First-principles data

Q: What does vdW-DF give for CdZrCSe (space group P3m1) (on the lattice of MgZrCSe)?
A: The calculated smallest valence-to-conduction band gap at the same k-point is 1.140 eV.

Task: estimate the LAK result for Cs₄LiAgV₂O₈ (space group Cm) (+3% uniaxial strain along [100]).
Answer: calculated smallest valence-to-conduction band gap at the same k-point 3.542 eV

Q: What does DFT-HSE06 give for ordered GaSe₀.₅S₀.₅ (space group P3m1)?
A: The calculated smallest valence-to-conduction band gap at the same k-point is 2.044 eV.

Q: What does DFT (LDA) give for WMoS2Se2 (space group Pm) (-3% biaxial strain in the (001) plane)?
A: The calculated smallest valence-to-conduction band gap at the same k-point is 1.321 eV.
In the lab, WMoS2Se2 (alloy, P63/mmc) shows an optical gap of 1.74 eV (nanostructure, UV-Vis absorbance).

Q: What does DFT-HSE06 give for rutile TiO₂ (+1.5% uniaxial strain along [001])?
A: The calculated smallest valence-to-conduction band gap at the same k-point is 3.380 eV.
When unstrained TiO2 (rutile, P42/mnm) is measured, the smallest direct gap is 3.2 eV.

Q: What does GLLB-SC give for HfSnO₄ (space group P-3m1) (at 2 GPa)?
A: The calculated smallest valence-to-conduction band gap at the same k-point is 5.160 eV.

Task: estimate the DFT-PBE result for geikielite (MgTiO₃) (space group R-3).
Answer: calculated smallest valence-to-conduction band gap at the same k-point 3.671 eV
Experiment gives MgTiO3 (R-3) a band gap of 3.7 eV (298 K).

Q: What does HSE06@PBE give for Tl₂Se (space group P6₃/mmc) (at 0.5 GPa) (remark: doubtful: the step to a band edge, which was taken from another method's bands, may not hold here)?
A: The calculated smallest valence-to-conduction band gap at the same k-point is 0.557 eV.

Task: estimate the HSE06@PBE result for K₂PbF₆ (space group Fm-3m).
Answer: calculated smallest valence-to-conduction band gap at the same k-point 5.501 eV

Q: What does HSE06@PBE give for GeSiO4 (space group I-4) (on the lattice of SnSiO4)?
A: The calculated smallest valence-to-conduction band gap at the same k-point is 6.242 eV.

Task: estimate the HSE06@PBE result for cubic SrHfO3 (space group Pm-3m) (-0.8% uniaxial strain along [110]).
Answer: calculated smallest valence-to-conduction band gap at the same k-point 5.783 eV
When SrHfO3 (Pnma) is measured, the band gap is 6.1 eV (film, spectroscopic ellipsometry).

Q: What does HSE03 give for ScN (space group P6₃mc) (on the lattice of InN)?
A: The calculated smallest valence-to-conduction band gap at the same k-point is 3.944 eV.
In experiments on unstrained ScN (rock-salt, Fm-3m), the smallest direct gap is 2.1 eV.